Computed values

Formula, Space group, System, experiment, Theory, Remark, Result
Ga2AlBN4, Amm2, -, -, PBEsol+D3(BJ), doubtful: it includes the strain energy of another functional's geometry, alloy formation enthalpy from the Amm2 parent compounds AlB3N4 and AlGa3N4 148.7 meV/atom
(100) MoTiSi2 surface, Pmn21, 7.9 Å slab, -, r2SCAN+rVV10, doubtful: it includes the strain energy of another functional's geometry, surface energy per unit area 2.26 J/m2
rock-salt zirconium monocarbide, Fm-3m, -, "volume 12.98 Å³/atom (298 K, diffraction)", GGA-PBEsol, -, volume per atom 12.7 Å3/atom
NbTaO5, Pmc21, "F on the O site (next to 1 Nb and 2 Ta), substituted fraction x = 1/20", -, GGA-PBEsol, -, substitution energy -0.03 eV